TiW7PdBi (P4/nmm) by DFT (r2SCAN) => ρ_calc 15.82 g/cc, decomposition energy (negative if stable) 14 meV per atom, cohesion energy 6.80 eV per atom, DOS(EF) 0.49 per eV per atom
HfB2O5 (P21) by hybrid DFT (HSE06) => calculated minimum direct band gap 6.20 eV, calculated SOC-corrected band gap 6.17 eV
YHfN2 (Fd-3m) by r2SCAN, for the best-conducting or the mean polarisation => energy ħω_pl of the lowest plasma resonance (highest-conductivity or mean polarisation) 2.53 eV
CaBiO3 (R3), wavelength: 430, thickness: 400, diameter: 20, bias: 0.8, gap: HSE06, bands: semilocal by AMSET (on r2SCAN's bands) => electron mobility in the photodiode 35.7 cm²/(V s), photodiode hole mobility μh 7.7 cm²/(V s)
Sc3BiN (Pm-3m), (210) facet by DFT (r2SCAN) => vacuum work function 3.22 eV
V2O5 (C2/m) by r2SCAN+U+rVV10 => shear modulus of elasticity 30 GPa, tensile modulus 78 GPa
AsTe3 (R-3m) by r2SCAN+rVV10 => ρ_calc 6.69 g/cc, decomposition energy (negative if stable) 100 meV per atom, cohesion energy 2.55 eV per atom, DOS(EF) 0.52 per eV per atom
Pb2GeS4 (P21) by r2SCAN+rVV10 => ρ_calc 5.80 g/cc, decomposition energy (negative if stable) 7 meV per atom, cohesion energy 3.80 eV per atom
NdBiO (I4/mmm) by a learned potential, on a structure that the potential relaxed and DFT didn't => equilibrium volume V0 from ML force field relaxation only (no DFT relaxation) 24.66 Å³ per atom, MLIP formation energy (MLIP-relaxed structure, no DFT relaxation) -2.282 eV per atom, machine-learned force field energy above the hull of competing phases (MLFF-optimised geometry, not optimised by DFT) 135 meV per atom
Ni2Ge3O8 (C2/m) by r2SCAN+U => ρ_calc 5.79 g/cc, decomposition energy (negative if stable) 78 meV per atom
Os2TiAl (P63/mmc) by Meep, on r2SCAN => extinction ratio of the wire-grid polarizer at 365 nm 30.4 dB, transmittance of the wire-grid polarizer at 365 nm 66 %
KFe2As2 (I4/mmm), double counting: fixed, bands: r2scan, kelvin: 600, wavelength: 5000 by r2SCAN+DMFT at 600 K with no U on the anions and a fixed double counting (remark: as a metal, which may be false) => energy gap of the paramagnetic phase in the DMFT optical-response calculation 0.0 eV, reflectance at a wavelength of 5000 nm from dynamical mean-field theory 70 %, DMFT-calculated linear absorption coefficient for 5000 nm light 16.5 per μm, ∫σ_DMFT(ω)dω/∫σ_band(ω)dω for ħω below 0.5 eV 74 %, α_sol (flat surface, DMFT) 57 %, visible light transmittance of a 10 nm metal film (DMFT) 45 %; vs measured: KFe2As2 (I4/mmm): band gap = 0 eV (a metal, no gap)